Task: estimate the r2SCAN result for Pd1 V1 [Pm-3m].
Answer: volume 15 Å³/atom

Task: estimate the PET-OMat-S (machine-learned potential) result for As2 Ga1 Ti6 [P-62m].
Answer: volume 16 Å³/atom

Q: What does PBEsol give for Be2 Mg1 N2 [P-3m1]?
A: The volume is 8 Å³/atom.
When it is measured, the volume is 7.70 Å³/atom (diffraction).

Q: What does MACE-MPA-0+D3(BJ) (machine-learned potential) give for ordered Ba2SnSe0.5S3.5 [P1]?
A: The volume is 30 Å³/atom.

Q: What does optB88-vdW give for Co1 Se1 [P6_3/mmc]?
A: The volume is 15 Å³/atom.
In the lab, it shows a volume of 15.12 Å³/atom (diffraction).

Task: estimate the r2SCAN+D4 result for Ga2 Se4 Sr1 [I422].
Answer: volume 27 Å³/atom

Q: What does HISS give for As1 B6 P2 Sb3 [P3m1] ((10-10) in-plane biaxial strain of -1.6%)?
A: The volume is 14 Å³/atom.

Task: estimate the PET-MAD-S 1.6 (machine-learned potential) result for CuAgHgSnSe4 [I-4].
Answer: volume 26 Å³/atom

Task: estimate the LC-ωPBE result for Mg1 O1 (+1.5% uniaxial strain parallel to [111]).
Answer: volume 9 Å³/atom
As measured, unstrained Mg1 O1 (Fm-3m) has a volume of 9.33 Å³/atom (diffraction).

Task: estimate the PBEsol result for Al1 As3 Ga1 In2 N1 [Cm].
Answer: volume 22 Å³/atom

Task: estimate the PET-OMAD-S (machine-learned potential) result for MgSrCu2 [P63/mmc].
Answer: volume 22 Å³/atom

Q: What does PBEsol give for GaVO4 [I-4] (at 2 GPa) (remark: doubtful: two programs disagree under PBEsol)?
A: The volume is 16 Å³/atom.

Task: estimate the SG4 result for Cs1 I3 Pb1 [I4/mcm].
Answer: volume 48 Å³/atom
Measurements on Cs1 I3 Pb1 (Pnma) find a volume of 44.51 Å³/atom (295 K, diffraction).

Task: estimate the HISS result for Cd3 Hg3 Se5 Te1 [P3m1].
Answer: volume 30 Å³/atom

Q: What does r2SCAN give for Sr2Ca2SbBiO [I4mm] (-1% uniaxial strain along [001])?
A: The volume is 28 Å³/atom.

Task: estimate the HISS result for Y6AlGaN2 [Fm-3m].
Answer: volume 21 Å³/atom

Task: estimate the r2SCAN result for H6 K2 O6 Pb1 [R-3].
Answer: volume 11 Å³/atom

Task: estimate the PBEsol result for ordered Mg0.5Cd0.5S [R3m].
Answer: volume 24 Å³/atom

Q: What does PBEsol give for Ca1 Mn1 P2 Rh1 [I-4m2] (remark: doubtful: it relaxed to a cell whose proportions differ from the given one's by over 8%)?
A: The volume is 15 Å³/atom.

Task: estimate the r2SCAN+D3(BJ)-ATM result for Au2 Ca1 In1 [I4/mmm].
Answer: volume 21 Å³/atom

Q: What does BEEF-vdW give for Ru1 Sn2 [I4/mcm] ((110) in-plane biaxial strain of -2%)?
A: The volume is 20 Å³/atom.
Measurements on unstrained Ru1 Sn2 (I4/mcm) find a volume of 19.37 Å³/atom (diffraction).

Task: estimate the PBEsol result for O6 Pb1 Sc2 Sn1 [R-3].
Answer: volume 14 Å³/atom

Task: estimate the LDA result for Ag1 Zn1 Zr4 [P4/mmm].
Answer: volume 19 Å³/atom

Q: What does PET-OMat-S+D3(BJ) (machine-learned potential) give for CdO [R3m] (+2% uniaxial strain along [0001])?
A: The volume is 17 Å³/atom.
As measured, unstrained CdO (Fm-3m) has a volume of 12.94 Å³/atom (diffraction).